{"formula": "TiTaN2", "sg": "R-3m", "xc": "MACE-MPA-0 (machine-learned potential)", "remark": "without LO-TO splitting", "highest phonon wavenumber at q = 0 (without LO–TO splitting) [1/cm]": 499}
{"formula": "MoW₃O₁₂", "sg": "P4", "case": "+1.5% biaxial strain in the (001) plane, other dimensions held", "xc": "DFT (PBE)", "remark": "without LO-TO splitting", "highest phonon wavenumber at q = 0 (without LO–TO splitting) [1/cm]": 1016}
{"formula": "L12 GaPt₃", "xc": "DFT (PBEsol)", "remark": "without LO-TO splitting", "highest phonon wavenumber at q = 0 (without LO–TO splitting) [1/cm]": 198}
{"formula": "ZrSrO₃", "sg": "R3m", "case": "on the lattice of SrTiO3", "xc": "DFT (PBE)", "remark": "without LO-TO splitting", "highest phonon wavenumber at q = 0 (without LO–TO splitting) [1/cm]": 782}
{"formula": "Cd₃CTe", "sg": "Pmmm", "xc": "MACE-MPA-0 (machine-learned potential)", "remark": "doubtful: it relaxed to a cell whose proportions differ from the given one's by over 8%; without LO-TO splitting", "highest phonon wavenumber at q = 0 (without LO–TO splitting) [1/cm]": 483}
{"formula": "L12 TiPt3", "sg": "Pm-3m", "xc": "MEAM (force field)", "remark": "without LO-TO splitting", "highest phonon wavenumber at q = 0 (without LO–TO splitting) [1/cm]": 304}
{"formula": "AlYIn₂N₄", "sg": "P3m1", "xc": "DFT (PBE)", "remark": "without LO-TO splitting", "highest phonon wavenumber at q = 0 (without LO–TO splitting) [1/cm]": 738}
{"formula": "CdAl2", "sg": "P-3m1", "xc": "DFT (r2SCAN)", "remark": "without LO-TO splitting", "highest phonon wavenumber at q = 0 (without LO–TO splitting) [1/cm]": 281}
{"formula": "InPS₄", "sg": "I-4", "case": "-0.75% biaxial strain in the (100) plane", "xc": "DFT (r2SCAN)", "remark": "without LO-TO splitting", "highest phonon wavenumber at q = 0 (without LO–TO splitting) [1/cm]": 550}
{"formula": "GeSi₃", "sg": "P3m1", "case": "+1.6% uniaxial strain along [0001]", "xc": "DFT (r2SCAN)", "remark": "without LO-TO splitting", "highest phonon wavenumber at q = 0 (without LO–TO splitting) [1/cm]": 494, "lab value": "Si0.75Ge0.25 (diamond-type random alloy, Fd-3m): highest zone-centre phonon = 502 cm⁻¹ (film, 300 K, Raman scattering)"}
{"formula": "CaF2-type NiSi₂", "xc": "GFN1-xTB (tight binding)", "remark": "without LO-TO splitting", "highest phonon wavenumber at q = 0 (without LO–TO splitting) [1/cm]": 186}
{"formula": "Mg2AsCl", "sg": "P3m1", "case": "+2.4% biaxial strain in the (0001) plane", "xc": "MACE-MPA-0+D3(BJ) (machine-learned potential)", "remark": "without LO-TO splitting", "highest phonon wavenumber at q = 0 (without LO–TO splitting) [1/cm]": 318}
{"formula": "rocksalt TiN", "case": "+0.75% uniaxial strain along [111]", "xc": "DFT (PBEsol)", "remark": "without LO-TO splitting", "highest phonon wavenumber at q = 0 (without LO–TO splitting) [1/cm]": 533}
{"formula": "Mg₂CdN₂", "sg": "P-3m1", "xc": "DFT (PBE)", "remark": "without LO-TO splitting", "highest phonon wavenumber at q = 0 (without LO–TO splitting) [1/cm]": 485}
{"formula": "ZnSnAs2", "sg": "P-4m2", "xc": "PET-OMat-S (machine-learned potential)", "remark": "without LO-TO splitting", "highest phonon wavenumber at q = 0 (without LO–TO splitting) [1/cm]": 222}
{"formula": "TiSnPb₂O₆", "sg": "Fm-3m", "xc": "DFT (PBE)", "remark": "without LO-TO splitting", "highest phonon wavenumber at q = 0 (without LO–TO splitting) [1/cm]": 744}